DFT results

MgTe in R3m, Bi_Te (site 1 of 3), substitution level 1/21; DFT-r2SCAN; calculated largest spacing between adjacent energy levels near the Fermi level 1.811 eV; calculated energy gap between occupied and unoccupied states 0.474 eV [expt.: undoped MgTe (F-43m): band gap = 3.6 eV]
ZrRuCoGa in F-43m, neutral Ga vacancy, 32-atom cell, from the pure elements; DFT-r2SCAN; ΔEf 4.51 eV